First-principles data

Zn3SnTe4 [I-42m] by TASK → calculated minimum vertical band gap 1.915 eV
GaInN3Sc [P3m1], -0.75% uniaxial deformation along [0001] by HSE → calculated minimum vertical band gap 2.957 eV
MoNb2O8 [P1], +1.6% (001) biaxial strain by MN12-SX → calculated minimum vertical band gap 4.265 eV
Cs2CaI4 [I4/mmm], +0.8% biaxial strain in the (001) plane by DD-r2SCANH → calculated minimum vertical band gap 6.435 eV
As3Au4PSr4 [Imm2], -0.5% (001) biaxial strain by PBEsol+D3(BJ) (remark: doubtful: the gap is so narrow that the bands may be crossed or inverted) → calculated minimum vertical band gap 0.175 eV
GaAlTeS [P3m1], -0.8% biaxial strain in the (0001) plane by rev-vdW-DF2 → calculated minimum vertical band gap 0.805 eV
LuOPZn [R-3m] by HSE → calculated minimum vertical band gap 1.822 eV
AlGa2N4Sc [P3m1], -4.5% (0001) biaxial strain, out-of-plane dimension fixed by HSE → calculated minimum vertical band gap 4.231 eV
AlInPSb [Pmm2], P = 1 GPa by B3PW91 → calculated minimum vertical band gap 1.297 eV
scandium tantalate [C2/c], -2.4% (001) biaxial strain by HSE → calculated minimum vertical band gap 5.554 eV, elastic strain energy 9.942 meV per atom, average in-plane stress (tensile positive) -6.462 GPa
Mg4Ta2O9 [P63/m] by HSE → calculated minimum vertical band gap 5.996 eV
GeO6PbSc2 [R3], in the PbSc2SnO6 lattice by HSE → calculated minimum vertical band gap 3.506 eV
Cd2Hg2MgSe5 [I-4m2], -2.4% uniaxial deformation along [110] by HSE → calculated minimum vertical band gap 0.878 eV, elastic strain energy 1.352 meV per atom, σ (uniaxial, tension positive) -0.607 GPa
Al2As6Ga3In [Cm] by HSE → calculated minimum vertical band gap 1.338 eV
Sc2SnS4 [R-3m], on the lattice of Sc2GeS4 by M08-SO (remark: doubtful: the k-points may have missed a band edge, or a crossing of bands) → calculated minimum vertical band gap 2.148 eV
Na2SiSO6 [R3] by ωB97X → calculated minimum vertical band gap 11.74 eV
B3InN4 [Cm], +0.5% (001) biaxial strain by revTPSS → calculated minimum vertical band gap 0.679 eV
AgCdCuSe4Sn [I-4] by revPBE0+SOC → calculated minimum vertical band gap 1.160 eV
SbNbO4 [Cmc21], +1.6% biaxial strain in the (001) plane, other dimensions held by HSE → calculated minimum vertical band gap 3.627 eV, elastic strain energy 5.911 meV per atom, average in-plane stress (tensile positive) 4.082 GPa [expt.: unstrained SbNbO4 (Pna21): band gap 3.1 eV (powder)]
ilmenite-type sodium niobate, +1% (0001) biaxial strain by HSE → calculated minimum vertical band gap 5.594 eV [expt.: unstrained NaNbO3 (Pbcm): smallest direct gap 4.45 eV (295 K, spectroscopic ellipsometry)]
LaSeF [P63mc] by HSE → calculated minimum vertical band gap 3.823 eV [expt.: LaSeF (P4/nmm): band gap 2.2 eV]
CP4Sn2 [Aea2] by HSE → calculated minimum vertical band gap 1.085 eV
In3Ru [P4_2/mnm], +1.2% (110) biaxial strain by LDA → calculated minimum vertical band gap 0.471 eV
silver aluminium sulfide [R-3m] by evGW0@r2SCAN → calculated minimum vertical band gap 3.671 eV [expt.: AgAlS2 (chalcopyrite, I-42d): band gap 3.13 eV]
GeO4Ti [I-4m2], -2% (001) biaxial strain by HSE → calculated minimum vertical band gap 4.407 eV, elastic strain energy 9.019 meV per atom, average in-plane stress (tensile positive) -6.691 GPa
sodium zirconate [Cmmm] by WC → calculated minimum vertical band gap 3.686 eV
Cd2HgMg2Te5 [R3m], P = 3 GPa by HSE → calculated minimum vertical band gap 1.490 eV
B-type Sc2O3 [C2/m], +1.5% uniaxial strain along [001], other dimensions held by LDA → calculated minimum vertical band gap 3.652 eV [expt.: unstrained Sc2O3 (Ia-3): band gap 5.7 eV]
TiSiC2 [R3m], at 1.5 GPa by HSE → calculated minimum vertical band gap 2.218 eV
barium hexafluoronickelate(IV) [R-3m] by HSE → calculated minimum vertical band gap 3.895 eV
AgKSSeZn [P-1] by r2SCAN+D3(BJ) → calculated minimum vertical band gap 2.011 eV
BiTeI [C2/m] by RS-DDH → calculated minimum vertical band gap 1.712 eV [expt.: BiTeI (P-3m1): band gap 0.38 eV]